Calculated properties

Within PBEsol, orthorhombic In2PdZr (Cmcm, orthorhombic) is found to have a density of states within about 0.2 eV of the Fermi energy of 0.585 states/eV per atom.
The (001) face of tetragonal Pd4Cr (I4/m, tetragonal) (7.7 Å thick layer) was studied in PBEsol (remark: not the ground state), where its density of states within about 0.2 eV of the Fermi energy equals 1.261 states/eV per atom, its electron spin polarization in an energy window around E_F equals 53.59 % and its maximum local spin moment equals 3.304 μ_B.
TiNiSi2 (P4/nmm) was studied in HSE06, where its density of states within about 0.2 eV of the Fermi energy equals 0.483 states/eV per atom.
Within vdW-DF-cx, a (001) film of TiCo (about 8 Å thick) is found to have a density of states within about 0.2 eV of the Fermi energy of 0.889 states/eV per atom.
The (110) face of cubic CoRhMnTi (F-43m, cubic) (4.2 Å thick layer) was studied in BEEF-vdW, where its density of states within about 0.2 eV of the Fermi energy equals 0.860 states/eV per atom, its electron spin polarization in an energy window around E_F equals -8.32 % and its maximum local spin moment equals 3.561 μ_B.
Within r2SCAN, the (010) face of monoclinic Sc6SiS5 (C2/m, monoclinic) (11.0 Å thick layer) is found to have a density of states within about 0.2 eV of the Fermi energy of 0.544 states/eV per atom.
Within HISS, the (10-10) face of trigonal RhGe4 (P3_121, trigonal) (14.3 Å thick layer) is found to have a density of states within about 0.2 eV of the Fermi energy of 0.229 states/eV per atom.
rhombohedral AlPt6Ba2P (R-3m, rhombohedral) was studied in PBEsol, where its density of states within about 0.2 eV of the Fermi energy equals 0.437 states/eV per atom, its modulus of rigidity (Hill average) equals 33.08 GPa, its modulus of elasticity (Hill average) equals 91.05 GPa, its elastic modulus C11 equals 184.4 GPa, its elastic modulus C12 equals 91.35 GPa and its elastic modulus C13 equals 100.4 GPa.
The (100) face of tetragonal Pt2Ir2La2P3 (I-4m2, tetragonal) (6.1 Å thick layer) was studied in HSE06, where its density of states within about 0.2 eV of the Fermi energy equals 0.492 states/eV per atom.
Within HSE06, a (100)-oriented film of InAu2Ni (~8 Å thick ({110} of the parent tetragonal lattice), outermost In replaced by Sn) (remark: doubtful) is found to have a density of states within about 0.2 eV of the Fermi energy of 0.289 states/eV per atom.
The (010) face of orthorhombic Ga3ZnY4 (Imm2, orthorhombic) (8.6 Å thick layer) was studied in PBEsol, where its density of states within about 0.2 eV of the Fermi energy equals 1.091 states/eV per atom.
Within LDA, the (100) surface of InAu2Sb (Pmmn) (4.4 Å film) is found to have a density of states within about 0.2 eV of the Fermi energy of 0.759 states/eV per atom.
The (10-10) face of hexagonal CoZrC (P-62m, hexagonal) (20.6 Å thick layer) was studied in HSE06 (remark: doubtful: the cells may be in different spin or electronic states, so their differences needn't come from the stated change), where its density of states within about 0.2 eV of the Fermi energy equals 0.152 states/eV per atom, its electron spin polarization in an energy window around E_F equals 54.82 % and its maximum local spin moment equals 1.839 μ_B.
Within HSE12s, the (001) face of monoclinic Au2Ca5 (C2/c, monoclinic) (7.6 Å thick layer) is found to have a density of states within about 0.2 eV of the Fermi energy of 0.594 states/eV per atom.
Within PBEsol, the (100) face of orthorhombic GaBa4O (Pmn2_1, orthorhombic) (10.6 Å thick layer) is found to have a density of states within about 0.2 eV of the Fermi energy of 0.699 states/eV per atom.
Within r2SCAN, monoclinic NiAgO2 (C2/c, monoclinic) is found to have a density of states within about 0.2 eV of the Fermi energy of 0.148 states/eV per atom, an electron spin polarization in an energy window around E_F of 99.92 % and a maximum local spin moment of 0.913 μ_B. Experiment gives NiAgO2 (2H delafossite, charge-ordered tripled cell, P6322) an ordered moment of 1.552 μB (for Ni, 4 K, neutron powder diffraction).